Computed values

- Rb2LaReN4 in I-4, at 0.5 GPa: HSE12s theoretical band gap 2.91 eV
- Cd₄ZnSe₅ in I4̄, no. 82: r2SCANh theoretical band gap 1.66 eV
- SnMn₂SeS₂ in C2/m, no. 12: DFT-HSE06 (remark: not the ground state) theoretical band gap 0.00 eV
- CsGeSbI₆ in P3̄1m, no. 162: GW (G₀W₀@PBE) theoretical band gap 1.25 eV
- manganese mononitride in I4/mmm, no. 139, +2% biaxial strain in the (001) plane: HSE12 theoretical band gap 0.00 eV
- KScPb₂O₆ in P4/mmm, no. 123, at 6 GPa: DFT-PBEsol theoretical band gap 0.00 eV
- Si₃Bi₄ in P4̄3m, no. 215, at 2 GPa: DFT-HSE06 theoretical band gap 0.31 eV
- carbon dioxide in P4₂/mnm, no. 136: PBE0 theoretical band gap 10.37 eV
- B2 ruthenium monosilicide: GW (G₀W₀@PBEsol) theoretical band gap 0.00 eV [experiment: RuSi (P213): band gap 0.31 eV (activated resistivity)]
- SrCu₃Ge₄O₁₂ in Im3̄, no. 204, -1% biaxial strain in the (001) plane: DFT-PBEsol theoretical band gap 0.76 eV
- RbKGe₂H₆ in Pm, no. 6: DFT-HSE06 theoretical band gap 3.21 eV
- TlSe-type InGaTe₂, -3% biaxial strain in the (100) plane: DFT (LDA) theoretical band gap 0.00 eV
- Sr₂MnBr₆ in R3̄, no. 148: GW (G₀W₀@HSE06) theoretical band gap 5.78 eV
- HfZr2S3Se3 in Cm, +1.6% biaxial strain in the (001) plane: HSE06+D3(BJ) theoretical band gap 1.51 eV
- CsCrSO₆ in P312, no. 149, on the lattice of CsMoSO6: DFT (LDA) (remark: doubtful: the gap is so narrow that the bands may be crossed or inverted) theoretical band gap 0.11 eV
- Ga3AlPAs3 in P3m1: PBEsol+SOC theoretical band gap 0.76 eV
- Mn₆Al₂O in P3̄m1, no. 164: HSE12s theoretical band gap 0.00 eV
- C₁₂H₁₀CuN₁₂ in P1̄, no. 2: PBEsol+DMFT theoretical band gap 2.00 eV
- RhPt₂Cu₄Ni in I4/mmm, no. 139, -1.5% biaxial strain in the (001) plane, other dimensions held: WC theoretical band gap 0.00 eV
- Cu₂CdGeTe₄ in I4̄, no. 82, -3% biaxial strain in the (001) plane: vdW-DF2 theoretical band gap 0.00 eV
- Ag2HfTeO6 in Fm-3m: r2SCANh theoretical band gap 3.12 eV
- phosphorus trifluoride in Ama2, no. 40, +1.5% biaxial strain in the (100) plane: LC-ωPBE theoretical band gap 13.16 eV
- Mn₃Ga in P6₃/mmc, no. 194: MS-PBEl theoretical band gap 0.00 eV [experiment: Mn3Ga (tetragonal DO22, I4/mmm): band gap 0 eV (a metal, no gap)]
- YMnCuAs₂ in I4̄m2, no. 119: PBEsol+DMFT (remark: not the ground state) theoretical band gap 0.00 eV